HfPd2Si2 in I4/mmm, in the HfNi2Si2 lattice | PBEsol | DOS within ~0.2 eV of E_F 0.468 states/eV per atom
antifluorite potassium telluride, (001) in-plane biaxial strain of +2% | GW (G0W0 from PBEsol) | calculated E_g 3.6 eV
rock-salt calcium selenide in Fm-3m | PW91 | calculated E_g 2.0 eV; vs measured: band gap = 3.85 eV
InGa2AlAs4 in P-4m2 | PBEsol | K_0 66 GPa
TiP-type zirconium monoarsenide, (0001) in-plane biaxial strain of +2.4% | PBEsol | out-of-plane strain normal to (0001) -2.160 %
GeSi3 in P3m1, (0001) in-plane biaxial strain of +0.8% | PBEsol (remark: doubtful: the gap is so narrow that the bands may be inverted) | electron effective mass m* 0.28 m₀
Y2ScInN4 in P4mm | PET-OMAD-S (machine-learned potential) | shear modulus (VRH average) 108.7 GPa | VRH Young's modulus 268.6 GPa | c11 315.3 GPa | c12 75.45 GPa | c13 109.2 GPa | c33 305.2 GPa
RbLiO in P4/nmm | LDA | K_0 28 GPa
wurtzite AlN in P63mc, at 4 GPa | GW (G0W0 from PBE) | calculated E_g 6.0 eV; vs measured: AlN (wurtzite, P63mc) at ambient pressure: band gap = 6.2 eV (300 K, direct)
hcp rhenium in P6_3/mmc, (0001) in-plane biaxial strain of +2.4% | PBE (remark: without LO-TO splitting) | highest Γ-point phonon frequency 106 cm^-1
rhombohedral yttrium oxyfluoride | GW (G0W0 from PBE) | calculated E_g 7.2 eV; vs measured: band gap = 7.2 eV (powder)
lithium iodide (LiI) in Pm-3m | HSE06 | calculated minimum direct band gap 3.029 eV; vs measured: LiI (rock salt, Fm-3m): band gap = 6.1 eV (mostly low-temperature values)
LuVSe4 in I4_1/amd | PBE | volume per atom 27 Å³ per atom
MgGeS3 in R-3 | HSE06@PBE | calculated minimum direct band gap 1.916 eV
hcp lithium | PBEsol | c13 4.56 GPa | c33 31.38 GPa | c44 4.13 GPa | Poisson's ratio (Hill) 0.345 | v_L (polycrystal) 5.901 km s⁻¹ | polycrystalline transverse sound velocity 2.872 km s⁻¹; vs measured: Li (Im-3m): longitudinal speed of sound = 5.48 km/s (polycrystal, 295 K, ultrasonic pulse-echo), transverse speed of sound = 2.3 km/s (polycrystal, 295 K, ultrasonic pulse-echo); Li (bcc, Im-3m): Poisson's ratio = 0.36 (298 K)
ScInN2 in P-4m2 | PET-OMat-S (machine-learned potential) | volume per atom 15 Å³ per atom
bct indium, pressurized to 0.5 GPa | PET-OMat-S (machine-learned potential) | volume per atom 27 Å³ per atom; vs measured: In (I4/mmm) at ambient pressure: volume = 26.14 Å³/atom (diffraction)
In2GaN3 in Immm | vdW-DF-cx | hole eff. mass (directional harmonic avg.) 0.648 m₀
calcite-type zinc carbonate, pressurized to 10 GPa | HSE06@PBE | calculated minimum direct band gap 7.038 eV
L12 LiAu3 | PET-OMAD-S (machine-learned potential) | volume per atom 16 Å³ per atom; vs measured: volume = 15.68 Å³/atom (diffraction)
NbSiAs in P4/nmm, (001) in-plane biaxial strain of -1% | PBE | DOS within ~0.2 eV of E_F 0.231 states/eV per atom | elastic strain energy 3.357 meV/atom | average in-plane stress (tensile positive) -3.459 GPa
GaAlO3 in R3m, (0001) in-plane biaxial strain of +1% | rev-vdW-DF2 | elastic strain energy 0.977 meV/atom
rhodium aluminide (RhAl) in R-3m | PBEsol | K_0 213 GPa
rhombohedral aluminum carbide in R-3m, (0001) in-plane biaxial strain of +1% | PBEsol | c33 362.1 GPa | c44 105.0 GPa | elastic strain energy 2.880 meV/atom | average in-plane stress (tensile positive) 4.144 GPa | Poisson's ratio (Hill) 0.210 | v_L (polycrystal) 10.17 km s⁻¹